Calculated properties

compound  space group  system  experimental value  functional  remark  result
Ta2Mo3W3  Pmmm  1 + 1 superlattice  -  PET-OMAD-S (machine-learned potential)  -  volume per atom 16 A^3/atom
monoclinic Mg4Y6AlZn  P2/m, No. 10  superlattice period 1 + 1  -  DFT-PBEsol  -  theoretical bandgap energy 0.0 eV
monoclinic ordered Zn0.5Cd0.5SbP  Pm, No. 6  superlattice period 1 + 1  -  DFT-HSE06  -  E_f 0.2 eV/atom
orthorhombic Nb2AgRuIr2Cu2  Pmmm, No. 47  superlattice period 2 + 2  -  PET-MAD-S 1.6 (machine-learned potential)  -  E_f 0.0 eV/atom
trigonal ordered Mg0.5Zn0.5S  P3m1, No. 156  superlattice period 3 + 3  -  BLYP+U  -  volume per atom 23 A^3/atom
TaSe2  -  sheet  -  r²SCAN+D3(BJ)  -  E_f -0.8 eV/atom
hexagonal Ag2CuNiIn4  P-6m2, No. 187  superlattice period 1 + 1  -  SOGGA  -  theoretical bandgap energy 0.0 eV
CdI2-type tin diselenide  -  -  volume = 25.64 Å³/atom (diffraction)  rev-vdW-DF2  -  volume per atom 26 A^3/atom
Rb2ZrI3Br3  R3m  1 + 1 superlattice  -  DFT (LDA)  doubtful: it includes the strain energy of another functional's geometry  E_f -1.7 eV/atom
cubic NiAl2  Fm-3m, No. 225  -  -  DFT-r2SCAN  -  volume per atom 15 A^3/atom
φ-AgIn2  -  -  volume = 22.17 Å³/atom (diffraction)  AM05  -  volume per atom 22 A^3/atom
tetragonal Rb2CuAuC4  P4/mmm, No. 123  superlattice period 1 + 1  -  DFT-r2SCAN  doubtful  reciprocal of the direction-averaged inverse hole effective mass 0.859 mₑ
cubic MnRhCoGa  F-43m, No. 216  -  -  DFT-PBEsol  -  polycrystalline shear modulus in the Voigt-Reuss-Hill approximation 92.82 GPa; VRH Young's modulus 243.4 GPa; C11 288.1 GPa; C12 178.0 GPa; C44 131.7 GPa; Voigt-Reuss-Hill Poisson ratio ν_VRH 0.311
InSb2Te4  -  2D sheet, bilayer, 180° twist, Te above subsurface Te  -  DFT (LDA)  -  E_vac − EF 4.6 eV
tetragonal Sc3TiNi2  P4/mmm, No. 123  -  -  TM  doubtful: it includes the strain energy of another functional's geometry  E_f -0.2 eV/atom
orthorhombic molybdenum diarsenide (MoAs2)  Cmc21, No. 36  -  MoAs2 (C2/m): band gap = 0 eV (a metal, no gap)  DFT-HSE06  -  theoretical bandgap energy 0.0 eV
Be8CoIrAl2  P-4m2  1 + 1 superlattice  -  LMBJ  doubtful  effective mass of electrons 0.22 mₑ
orthorhombic Ti6NbMoCu4  Pmmm, No. 47  superlattice period 2 + 2  -  PET-OMat-S (machine-learned potential)  -  volume per atom 15 A^3/atom
orthorhombic MnFeCo  Cmmm, No. 65  superlattice period 1 + 1  -  SCAN  -  N(E) within ~0.4 eV of EF 0.594 states/eV per atom; spin polarisation of the electronic states near the Fermi level 6.70 %; largest on-site spin moment 2.888 Bohr magnetons
CoNiPdInSb  Pmc21  2 + 2 superlattice  -  DFT-PBEsol  -  mean Pd–neighbor distance (11 nearest neighbors) 2.771 Å
Mg2Ag2AsP  P4/nmm  2 + 2 superlattice  -  PET-OMAD-S (machine-learned potential)  -  volume per atom 18 A^3/atom
CaMgSbI  -  2D sheet  -  r²SCAN+D3(BJ)  -  theoretical minimum direct energy gap 2.648 eV
Cd2ZnHgS4  Pm  1 + 1 superlattice  -  DFT (LDA)  -  reciprocal of the direction-averaged inverse hole effective mass 0.239 mₑ
ZrSnPt2S2Se6  Pm  2 + 2 superlattice  -  r²SCAN+D3(BJ)  -  density 6.878 g/cc; mean nearest-neighbour distance 2.501 Å; a-axis length 6.288 Å; b-axis lattice constant 3.728 Å; lattice constant c 23.51 Å; interaxial angle β in the conventional cell 94.49 degrees
orthorhombic SrRh2B2  Fddd, No. 70  -  -  DFT-r2SCAN  -  theoretical bandgap energy 0.0 eV
monoclinic ordered Hf0.5Zr0.5NiSiGe  Pm, No. 6  superlattice period 2 + 2  -  MACE-MPA-0 (machine-learned potential)  -  volume per atom 16 A^3/atom
cubic MgZrCo4  F-43m, No. 216  -  -  DFT-PBEsol  -  longitudinal wave velocity of the polycrystalline aggregate 5.920 km s⁻¹; isotropic aggregate VS 3.085 km s⁻¹; Debye characteristic temperature from elastic data 439.3 K
cubic antiperovskite Ba3SnO  -  -  volume = 32.34 Å³/atom (diffraction)  BEEF-vdW  -  volume per atom 33 A^3/atom
ZnCdC2N4  R-3m  1 + 1 superlattice  -  DFT-HSE06  -  median optical transition energy 8.395 eV
MgCdScN  P2/c  2 + 2 superlattice  -  DFT-PBEsol  -  N(E) within ~0.4 eV of EF 0.691 states/eV per atom
tetragonal U2AsPS2  P4/nmm, No. 129  superlattice period 2 + 2  -  DFT-HSE06  -  N(E) within ~0.4 eV of EF 0.366 states/eV per atom; spin polarisation of the electronic states near the Fermi level 40.07 %; largest on-site spin moment 2.242 Bohr magnetons
trigonal TiNbC  P3m1, No. 156  superlattice period 1 + 1  -  MACE-MPA-0 (machine-learned potential)  -  polycrystalline shear modulus in the Voigt-Reuss-Hill approximation 67.35 GPa; VRH Young's modulus 179.5 GPa; maximum phonon frequency at Γ (simulation cell) 552.7 cm^-1; Voigt-Reuss-Hill Poisson ratio ν_VRH 0.333; longitudinal wave velocity of the polycrystalline aggregate 6.574 km s⁻¹; isotropic aggregate VS 3.292 km s⁻¹